DFT results

Task: estimate the GGA-PBE result for GdPt2AgZn2 (space group Imm2) (-1.2% biaxial strain in the (001) plane).
Answer: magnetic moment per atom 1.19 Bohr magnetons per atom

Task: estimate the PBE+D4 result for w-aluminium nitride (+3.6% biaxial strain in the (0001) plane).
Answer: static dielectric constant 9.3
In the lab, unstrained AlN (wurtzite, P63mc) shows a static permittivity of 8.8.

Q: What does GGA-PBE give for Ta3VO8 (space group P2/m)?
A: The enthalpy of formation is -2.61 eV/atom.

Task: estimate the r2SCAN+D3(BJ) result for WMoS2Se2 (space group P3m1) (-4.5% biaxial strain in the (0001) plane, other dimensions held).
Answer: E_strained − E_unstrained 71.96 meV/atom and average in-plane stress (tensile positive) -14.72 GPa

Q: What does DFT-LDA give for NiCu3 (space group R-3m, #166) (-1% biaxial strain in the (0001) plane)?
A: The atomic volume is 10.4 Å^3/atom.

Q: What does rVV10 give for L12 NbRu3 (space group Pm-3m, #221) (at 10 GPa)?
A: The atomic volume is 14.6 Å^3/atom.

Task: estimate the Stillinger-Weber (force field) result for zinc-blende ZnSe (space group F-43m).
Answer: Debye temperature derived from elastic moduli 265.7 K
Experiment gives ZnSe (F-43m) a Debye temperature of 273 K (from elastic constants, from measured elastic constants).

Task: estimate the GGA-PBEsol result for Co (space group Fm-3m).
Answer: magnetic moment per atom 1.66 Bohr magnetons per atom
Experiment gives it a saturation moment per atom of 1.7 μB (fcc, bulk phase value).

Q: What does GGA-PBEsol give for Zn2CdHgS4 (space group P-42m, #111)?
A: The calculated band gap is 0.72 eV.

Task: estimate the GGA-PBE result for Cd4S3Se (space group Cm) (at 4 GPa).
Answer: calculated band gap 1.02 eV

Q: What does SCAN give for TiC2 (space group P6/mmm) (on the lattice of TiB2)?
A: The electronic DOS in a window of about ±0.2 eV centered on the Fermi energy is 0.396 states/eV per atom and the ⟨vF⟩ is 6.617 10⁵ m/s.

Task: estimate the GGA-PBEsol result for Ga2AlSbAs2 (space group P3m1) (-3% uniaxial strain along [11-20]).
Answer: calculated band gap 0.00 eV

Task: estimate the WC result for KBa2Ta3O9 (space group P-3m1, #164).
Answer: atomic volume 13.3 Å^3/atom

Q: What does GGA-PBE give for AuAlSTe (space group R3m, #160)?
A: The enthalpy of formation is -0.35 eV/atom.

Task: estimate the PET-OMat-S (machine-learned potential) result for Ta5V2C6Si (space group R3m, #160) (+3% biaxial strain in the (0001) plane).
Answer: E_strained − E_unstrained 27.38 meV/atom and average in-plane stress (tensile positive) 12.33 GPa

Task: estimate the PBE+U result for Ca2V2CrO8 (space group C2/m).
Answer: unit-cell edge length a 11.30 Å, unit cell dimension b 5.926 Å, unit-cell edge length c 5.136 Å and β (conventional cell) 111.2 degrees